First-principles data

formula, symmetry, case, experiment, method, remark, result
Hf8Zr4Al3Ga, Fmm2, -, -, DFT-LDA, -, mean density of states in a window of roughly ±0.4 eV centred on EF 0.908 states/eV per atom; enthalpy of mixing ΔH_mix from the Pmm2 end members Hf2ZrAl and Hf2ZrGa 0.392 meV/atom
Cd2SbPS6, Cm, "freestanding sheet, 1L nanosheet", -, HSEsol, -, theoretical energy gap 2.5 eV
Sc3AlInN5, Cm, -, -, r2SCAN meta-GGA, -, volume per atom 11 Å³ per atom
GeScInSe4, I-4m2, -, -, DFT (PBEsol), -, volume per atom 24 Å³ per atom
TaNb3S8, Cmmm, "(100) surface, 4.2 Å film", -, DFT (PBEsol), -, E_vac − EF 5.4 eV
NaBeAs, P63/mmc, "point defect Fe_Be, 1 in every 8 substituted", -, r2SCAN meta-GGA, -, theoretical largest energy gap near the Fermi level 0.458 eV; theoretical energy of the lowest unoccupied state relative to the highest occupied state 0.458 eV
CSi2N4(010), P21/m, 6.9 Å thick film, -, DFT (PBE), -, CBM depth below vacuum 4.3 eV
ordered Ga0.5Al0.5P(100), P-4m2, 17.5 Å thick film, -, PBEsol+D3, -, CBM depth below vacuum 4.5 eV
InAlPSb(11-20), R3m, 4.2 Å thick film, -, DFT (PBEsol), -, CBM depth below vacuum 3.7 eV
Zr3Sn3N8, R-3m, "neutral Zr vacancy (6-fold site), 28-atom cell", -, LAK, -, cell spin magnetic moment 4 μB; largest local magnetic moment (spin contribution) 0.412 μB
PtSSe, C2/m, "point defect Sb_S, 1 in every 12 substituted", -, r2SCAN meta-GGA, -, mean density of states in a window of roughly ±0.4 eV centred on EF 0.174 states/eV per atom
Y2Ni8GaAl, Cmmm, "neutral C interstitial, 36-atom cell, from the pure elements", -, SevenNet-0 (machine-learned potential), -, E_f 1.0 eV
AlB3N4, -, freestanding sheet, -, PET-OMAD-S (machine-learned potential), -, heat of formation -1.0 eV atom⁻¹
TaW3C4, Pm-3m, -, -, DFT (PBEsol), -, bulk modulus 380 GPa
In2BSbAs2, Cm, -, -, DFT (PBEsol), -, a 7.190 Å; unit-cell parameter b 12.10 Å; lattice parameter c 4.051 Å
zinc-blende CdSe, F-43m, -, CdSe (P63mc): volume = 28.05 Å³/atom (diffraction), DFT (PBEsol), -, volume per atom 28 Å³ per atom
InGa3AsPSb2, Cm, -, -, DFT (PBE), doubtful: it includes the strain energy of another functional's geometry, heat of formation -0.2 eV atom⁻¹
Sn3PtTe8(10-10), P-3m1, 11.1 Å thick film, -, DFT (PBEsol), -, mean density of states in a window of roughly ±0.2 eV centred on EF 0.627 states/eV per atom
ordered Ge2.5Si0.5N4, I-4, "neutral point defect Vac_N (next to 2 Ge and 1 Si), calculated in a cell of 28 atoms", -, DFT (PBEsol), -, average outward movement of the atoms coordinating the defect site -0.064 Å; displacement d_max of the most displaced host atom 0.196 Å
B1 cadmium oxide, -, -, -, r2SCAN+D4, doubtful, mean density of states in a window of roughly ±0.4 eV centred on EF 0.024 states/eV per atom
Fe2Si, Fmmm, -, -, DFT (PBE), -, mean density of states in a window of roughly ±0.4 eV centred on EF 0.843 states/eV per atom; spin polarization around the Fermi energy 21.20 %; largest local magnetic moment (spin contribution) 1.194 μB
GaAl2Sb3(11-20), P3m1, 10.9 Å thick film, -, HSE06 hybrid DFT, -, theoretical Eg^dir 1.399 eV
Cs2Y2Cd2TeSe5, Amm2, -, -, HSE06@PBE, -, theoretical energy gap 2.7 eV
Ta4V(010), Fmmm, 4.6 Å thick film, -, DFT (PBEsol), -, E_vac − EF 4.7 eV
CsKAgInCl6, F-43m, -, -, DFT (PBEsol), -, highest Gamma-point phonon wavenumber of the calculated cell 284.2 cm^-1
ZnAl6SiN8, Pm, -, -, r2SCAN0, -, theoretical largest energy gap near the Fermi level 5.844 eV; theoretical energy of the lowest unoccupied state relative to the highest occupied state 5.844 eV
Si2GeN4, P21/m, "(010) surface, 7.5 Å film", -, PBE+D3, -, ionization potential (IP) 5.8 eV
Ta2NbC3, Immm, "point defect Mn_Ta, 25% Mn-doped", -, DFT-LDA, -, mean density of states in a window of roughly ±0.4 eV centred on EF 0.457 states/eV per atom; spin polarization around the Fermi energy 6.76 %; cell spin magnetic moment 2.401 μB; largest local magnetic moment (spin contribution) 2.183 μB
ordered Hf0.75Zr0.25Se2, C2/m, "freestanding sheet, 1L nanosheet", -, r2SCAN+D3(BJ), -, energy of cleavage 0.3 J/m²
Ga2AlAs3(100), Imm2, 8.0 Å thick film, -, r2SCAN+D3(BJ)-ATM, -, surface energy γ 0.9 J/m²
Si4GeC3, P-43m, -, -, DFT (PBEsol), -, a 4.654 Å
MoW3Se2Te6, -, freestanding sheet, -, MACE-MPA-0 (machine-learned potential), -, heat of formation -0.2 eV atom⁻¹